Computed values

crystal	symmetry	system	functional	remark	result	experiment
triclinic Li₅Zr₂Co₃O₁₀	No. 1	-	PBE+U	-	average volume per atom 10.0 Å³ per atom	-
monoclinic SnPbCd₂Zn₄Te₈	No. 6	+2.4% biaxial strain in the (010) plane, other dimensions held	DFT-r2SCAN	-	ΔE vs. the undeformed cell 7.470 meV atom⁻¹; average in-plane stress (tensile positive) 1.545 GPa	-
bcc chromium metal	-	-	PET-OMat-S (machine-learned potential)	-	bulk modulus 204 GPa	bulk modulus 160 GPa (bcc)
tetragonal ordered Hf₀.₅Ti₀.₅N	No. 123	-	DFT-PBE	-	electronic DOS in a window of about ±0.2 eV centered on the Fermi energy 0.424 states/eV per atom; average v_F 7.130 10⁵ m/s; G_H 172.6 GPa; E_VRH 426.5 GPa; elastic modulus C11 489.1 GPa; elastic modulus C12 194.8 GPa	-
hexagonal NbSiC₂	No. 186	at 5 GPa	PET-OMAD-S (machine-learned potential)	without LO-TO splitting	highest Γ-point phonon frequency 746 1/cm	-
rhombohedral CdCoO₂	No. 166	+1.2% biaxial strain in the (0001) plane	DFT-PBEsol	-	net magnetic moment μ 0.76 μ_B/atom	-
monoclinic ordered Ta₀.₅Nb₀.₅As	No. 6	-	DFT-PBEsol	-	heat of formation -0.05 eV per atom	-
monoclinic LaYLu₂O₆	No. 6	-	DFT-PBEsol	-	harmonic average of the effective mass of holes over crystal directions 1.078 m0	-
tetragonal PtMnSb	No. 119	-	DFT-PBE	not the ground state	average volume per atom 20.3 Å³ per atom	PtMnSb (F-43m): volume 19.96 Å³/atom (diffraction)
rhombohedral Ti₂CN	No. 166	+3% biaxial strain in the (0001) plane	DFT-PBE	-	electronic DOS in a window of about ±0.2 eV centered on the Fermi energy 0.344 states/eV per atom; average v_F 5.641 10⁵ m/s; ΔE vs. the undeformed cell 29.39 meV atom⁻¹; average in-plane stress (tensile positive) 15.70 GPa	-
trigonal YGaAlN₃	No. 156	on the lattice of YScAlN3	DFT-PBE	-	computed direct band gap 1.623 eV	-
trigonal CrPtSe₄	No. 164	-	DFT-PBEsol	-	net magnetic moment μ 0.40 μ_B/atom	-
tetragonal EuGa₄Al₈	No. 139	-	PBE+U	-	net magnetic moment μ 0.55 μ_B/atom	-
rhombohedral Ta₂CSi	No. 166	-	DFT-PBEsol	-	heat of formation -0.44 eV per atom	-
tetragonal TiSnS₄	No. 82	-1.5% uniaxial strain along [001]	GW (G₀W₀@PBE)	-	computed bandgap 2.11 eV	-
Pb2ZrTiO6	P4/mmm	-	SevenNet-l3i5 (machine-learned potential)	without LO-TO splitting	highest Γ-point phonon frequency 720 1/cm	-
Na2SrPbS4	I-42m	-	PBEsol+D3(BJ)	-	computed direct band gap 1.737 eV	-
cubic ordered Hg₀.₇₅Zn₀.₂₅	No. 221	-	PET-OMat-S (machine-learned potential)	-	heat of formation 0.11 eV per atom	-
tetragonal HfVO₄	No. 123	-	DFT-PBE	-	electronic DOS in a window of about ±0.2 eV centered on the Fermi energy 0.292 states/eV per atom; spin polarization near E_F 100 %; maximum site-projected spin moment 1.232 μ_B	-
orthorhombic aluminum antimonide	No. 63	+1.5% uniaxial strain along [010]	DFT-PBEsol	-	electronic DOS in a window of about ±0.2 eV centered on the Fermi energy 0.353 states/eV per atom; ΔE vs. the undeformed cell 0.808 meV atom⁻¹; σ (uniaxial, tension positive) 0.806 GPa	-
monoclinic ordered Ga₀.₅Al₀.₅Sb	No. 6	-1.6% uniaxial strain along [010]	HSE06@PBE	-	computed direct band gap 1.139 eV	-
monoclinic Tl₄Ga₄SSe₇	No. 6	+2% biaxial strain in the (001) plane	rev-vdW-DF2	-	average volume per atom 28.1 Å³ per atom	-
monoclinic ordered Mo₀.₃₇₅W₀.₆₂₅N	No. 12	+2.4% uniaxial strain along [001]	DFT-PBE	-	length of lattice vector a 9.838 angstrom; cell length b 5.678 angstrom; c-axis lattice parameter 5.905 angstrom; ρ_calc 13.28 g/cm³; mean nearest-neighbour (NN) spacing 2.199 angstrom; shortest N–neighbor distance in the first coordination shell 2.193 angstrom	-
orthorhombic ordered W₀.₅Mo₀.₅O₃	No. 25	+1.5% uniaxial strain along [001], other dimensions held	DFT-PBEsol	-	computed bandgap 0.20 eV	-